DFT results

Zn2SSe (space group P3m1), P substituting for S (site 2 of 2), 25% P / LDA / theoretical widest DOS gap near the Fermi level E$_F$ 0.555 eV / theoretical HOMO-LUMO gap 0.000 eV
InAlO$_3$ (space group R32, no. 155) / GGA-PBE / theoretical widest DOS gap near the Fermi level E$_F$ 2.319 eV / theoretical HOMO-LUMO gap 2.319 eV
ordered Ta$_{0.5}$Nb$_{0.5}$AsO$_5$ (space group Pm, no. 6), neutral O vacancy ($\mathrm{V_{O}}$) (site 2 of 10), 28 atoms per supercell / GGA-PBE / theoretical widest DOS gap near the Fermi level E$_F$ 2.098 eV / theoretical HOMO-LUMO gap 2.098 eV
indium monosulfide (space group C2/m, no. 12), neutral S self-interstitial ($\mathrm{S_{i}}$), 36-atom simulation cell, +1% equibiaxial strain parallel to (001) / B3LYP / theoretical widest DOS gap near the Fermi level E$_F$ 1.774 eV / theoretical HOMO-LUMO gap 1.774 eV; vs measured: undoped InS (Pnnm): band gap 1.9 eV (single crystal, 300 K, optical measurements)
α-gallia / GGA-PBEsol / theoretical widest DOS gap near the Fermi level E$_F$ 2.701 eV / theoretical HOMO-LUMO gap 2.701 eV; vs measured: band gap 5.1 eV (α, corundum)
NaAgClBr (space group R3m, no. 160), neutral Br antisite on the Ag site ($\mathrm{Br_{Ag}}$), 28 atoms per supercell / HSE06@PBE / theoretical widest DOS gap near the Fermi level E$_F$ 2.590 eV / theoretical HOMO-LUMO gap 2.590 eV
Al$_5$BP$_6$ (space group Cm, no. 8), neutral interstitial H atom ($\mathrm{H_{i}}$), 36 atoms per supercell / SCAN (remark: doubtful) / theoretical widest DOS gap near the Fermi level E$_F$ 0.768 eV
ordered Ge$_{0.5}$Si$_{2.5}$N$_4$ (space group I$\bar{4}$, no. 82) / AM05 / theoretical widest DOS gap near the Fermi level E$_F$ 3.567 eV / theoretical HOMO-LUMO gap 3.567 eV
ordered SnS$_{1.5}$Se$_{0.5}$ (space group P2/m, no. 10) / B3LYP / theoretical widest DOS gap near the Fermi level E$_F$ 1.941 eV / theoretical HOMO-LUMO gap 1.941 eV
CaCdBi$_4$O$_{12}$ (space group Pm, no. 6) / HSEsol / theoretical widest DOS gap near the Fermi level E$_F$ 1.001 eV / theoretical HOMO-LUMO gap 1.001 eV
ordered AlSe$_{0.75}$S$_{0.25}$ (space group P3m1, no. 156) / HSE / theoretical widest DOS gap near the Fermi level E$_F$ 1.932 eV / theoretical HOMO-LUMO gap 1.932 eV
ScGaAl$_2$O$_6$ (space group R3, no. 146), neutral Al antisite on the Ga site ($\mathrm{Al_{Ga}}$), 40 atoms per supercell / HSE / theoretical widest DOS gap near the Fermi level E$_F$ 6.463 eV / theoretical HOMO-LUMO gap 6.463 eV
ordered MgTe$_{0.25}$Se$_{0.75}$ (space group P$\bar{4}$3m, no. 215), Sb on the Se site ($\mathrm{Sb_{Se}}$), site fraction 1/12 / GGA-PBEsol / theoretical widest DOS gap near the Fermi level E$_F$ 1.081 eV / theoretical HOMO-LUMO gap 0.000 eV
ordered K$_{0.5}$Rb$_{0.5}$AlGeO$_4$ (space group P3, no. 143), H on the O site ($\mathrm{H_{O}}$) (site 3 of 4), 12.5% H substitution / GGA-PBE / theoretical widest DOS gap near the Fermi level E$_F$ 2.114 eV / theoretical HOMO-LUMO gap 0.000 eV
CuAu-ordered GaInP2 (space group P-4m2), Si substituting for In, 12.5% Si / GGA-PBEsol / theoretical widest DOS gap near the Fermi level E$_F$ 0.966 eV / theoretical HOMO-LUMO gap 0.000 eV; vs measured: undoped GaInP2 (phase not stated): band gap 1.86 eV (lattice-matched to GaAs; varies with ordering)
InGa$_2$N$_3$ (space group P3m1, no. 156) / GGA-PBEsol / theoretical widest DOS gap near the Fermi level E$_F$ 0.224 eV / theoretical HOMO-LUMO gap 0.224 eV
ordered Sn$_{0.2}$Si$_{0.8}$C (space group P3m1, no. 156), neutral Si antisite on the C site ($\mathrm{Si_{C}}$) (site 4 of 5), 40 atoms per supercell / RPBE / theoretical widest DOS gap near the Fermi level E$_F$ 0.355 eV / theoretical HOMO-LUMO gap 0.355 eV
ordered Sc$_{0.75}$In$_{0.25}$N (space group R$\bar{3}$m, no. 166) / r²SCAN / theoretical widest DOS gap near the Fermi level E$_F$ 1.039 eV / theoretical HOMO-LUMO gap 1.039 eV
2H-molybdenum(IV) sulfide (space group P6$_3$/mmc, no. 194), +1% biaxial strain in the (0001) plane / r2SCAN+rVV10 / theoretical widest DOS gap near the Fermi level E$_F$ 0.833 eV / theoretical HOMO-LUMO gap 0.833 eV
TiSi$_4$C$_5$ (space group R3m, no. 160), neutral C vacancy ($\mathrm{V_{C}}$) (site 5 of 5), 40 atoms per supercell / GFN1-xTB (tight binding) / theoretical widest DOS gap near the Fermi level E$_F$ 0.658 eV / theoretical HOMO-LUMO gap 0.000 eV
Sn3GeO8 (space group Cmmm) / PBE0@PBE / theoretical widest DOS gap near the Fermi level E$_F$ 3.420 eV / theoretical HOMO-LUMO gap 3.420 eV
zinc metasilicate (space group C2/m, no. 12) / HSE03 / theoretical widest DOS gap near the Fermi level E$_F$ 4.283 eV / theoretical HOMO-LUMO gap 4.283 eV
ordered GaTe$_{0.5}$Se$_{0.5}$ (space group P3m1, no. 156) / GLLB-SC / theoretical widest DOS gap near the Fermi level E$_F$ 0.528 eV / theoretical HOMO-LUMO gap 0.528 eV; vs measured: GaTe0.5Se0.5 (alloy, monoclinic, C2/m): band gap 1.8 eV (nanostructure, photoluminescence)
CsCNS (space group Pnma, no. 62) / HSE03 / theoretical widest DOS gap near the Fermi level E$_F$ 5.170 eV / theoretical HOMO-LUMO gap 5.170 eV